Q: What does r2SCAN+rVV10 give for Mo2Te3Se [P3m1]?
A: The compression modulus is 42 GPa.

Q: What does DFT-r2SCAN give for tetragonal Fe₅Sn₇ [I4mm, No. 107]?
A: The formation energy of the most stable exchange antisite pair is 1.55 eV.

Q: What does r2SCAN+rVV10 give for triclinic Hg₈Bi [P1̄, No. 2]?
A: The theoretical density is 12.67 g cm⁻³, the cohesive energy Ec is 0.92 eV atom⁻¹ and the N(EF) is 0.32 per eV per atom.

Q: What does a fit to the RPA's screening (on r2SCAN's bands) give for monoclinic Ag₂HgSiTeS₃ [Cm, No. 8]?
A: The screening wavenumber is 1.25 Å⁻¹.

Task: estimate the DFT-HSE06 result for monoclinic BeGeAsP [Cc, No. 9].
Answer: computed Eg^dir 1.71 eV and computed fundamental gap including spin–orbit effects 1.31 eV

Q: What does r2SCAN+rVV10 give for the (001) surface of Ba3Pd2Cu [Pnma]?
A: The surface formation energy is 0.59 J/m².

Q: What does DFT-r2SCAN give for Ti4NiAl11 [P4mm]?
A: The enthalpy of formation is -0.43 eV atom⁻¹.

Task: estimate the DFT-r2SCAN result for tetragonal K₂SiTe₅ [I4/mcm, No. 140].
Answer: enthalpy of formation -0.60 eV atom⁻¹

Task: estimate the DFT-HSE06 result for Cs2AgVS4 [Fddd].
Answer: computed energy gap 2.41 eV

Task: estimate the DFT-r2SCAN result for Ca5InAl5 [P-6m2].
Answer: total magnetic moment per atom 0.00 Bohr magnetons per atom

Q: What does r2SCAN+rVV10 give for orthorhombic Bi₃GaS₆ [Cmc2₁, No. 36]?
A: The theoretical density is 6.05 g cm⁻³, the formation energy with respect to competing phases is 34 meV per atom and the cohesive energy Ec is 3.42 eV atom⁻¹.

Q: What does r2SCAN+rVV10 give for Ag2NiO2 [C2/m]?
A: The cell volume per atom is 11.8 A^3/atom.
Measurements on it find a volume of 11.82 Å³/atom (diffraction).